According to r2SCAN+D3, LaV2Al20 (Fd-3m) has a unit-cell parameter a of 14.404 Å. When LaV2Al20 (Fd-3m) is measured, a = 14.623 Å (293 K, diffraction). At the B3LYP level, UB2 (uranium diboride) (P6/mmm, #191) (remark: in its own antiferromagnetic order) shows a magnetic moment of 0.00 μB per atom. At the RPA level, cubic Laves phase Pt2Pr (single point on the r2SCAN geometry) shows an E_form of -1.06 eV atom⁻¹. At the vdW-DF3-opt2 level, Pd2MnSn (Fm-3m) shows an E_form of -0.37 eV atom⁻¹.